Simulation summary

Calculations on L12 Fe3Pt (Pm-3m) (+2.4% biaxial strain in (001), no Poisson relaxation) with PBE yield a magnetic moment of 2.14 Bohr magnetons per atom. Measurements on unstrained Fe3Pt (Cu3Au (L1_2) type, ordered, Pm-3m) find a saturation moment per atom of 2.2 μB (extrapolated to 0 K, magnetization).
Calculations on Sn3Sb4 (I-43d) (pressure: 3 GPa) with PBE (remark: doubtful: it includes the strain energy of another functional's geometry) yield a H − H(P63/m) of 1.310 meV atom⁻¹.
Calculations on BaAlBO3F2 (P-62c) ([0001] axis strained uniaxially by -0.75%) with r2SCAN yield a volume of 12.0 A^3/atom. In experiments on unstrained BaAlBO3F2 (P63/m), the volume is 12.12 Å³/atom (diffraction).
With EAM (force field), we obtain for NiAg (P-6m2) (remark: without LO-TO splitting) a top zone-centre optical mode of 226 cm^-1.
With LDA, we obtain for AuBiS2 (P3m1) (on the lattice of AuInS2) a DOS near EF (about ±0.2 eV) of 0.266 states/eV per atom and a mean Fermi velocity ⟨vF⟩ of 4.779 10⁵ m/s.
Calculations on CdZnGe4O10 (Amm2) (-2.4% biaxial strain in the (001) plane) with PBEsol yield an average of the two in-plane principal stresses (tension taken as positive) of -4.414 GPa.
With PW91, we obtain for YAlN2 (P4/mmm) (at the lattice parameters of ScAlN2) a minimum optical phonon frequency ω_min at the Γ point (imaginary modes negative) of -355.2 cm^-1.
With PBE0@PBE, we obtain for InGaP2 (Cm) (+1% biaxial strain in the (001) plane) a calculated minimum direct energy gap of 2.336 eV. As measured, unstrained Ga0.5In0.5P (alloy, F-43m) has a band gap of 1.85 eV (direct).
With PBE, we obtain for potassium yttrium tetrafluoride (R-3m) a single-crystal elastic constant C33 of 68.95 GPa and a single-crystal elastic constant C44 of 25.39 GPa.
Calculations on KTO (Pm-3m) (-3% biaxial strain in (001), no Poisson relaxation) with r2SCAN (remark: doubtful) yield a hole conductivity effective mass (directional harmonic mean) of 1.404 m_e.
Calculations on Ca3Mn2O7 (Cmc21) with PBEsol yield a volume of 11.0 A^3/atom. When it is measured, the volume is 11.10 Å³/atom (298 K, diffraction).
Calculations on Bi2Te2Se (R-3m) (-4.5% biaxial strain in (0001), no Poisson relaxation) with LDA (VWN) (remark: doubtful: the gap is so narrow that the bands may be crossed or inverted) yield a calculated VBM–CBM gap of 0.04 eV. As measured, Bi2Te2Se (R-3m) has a band gap of 0.3 eV (n-type).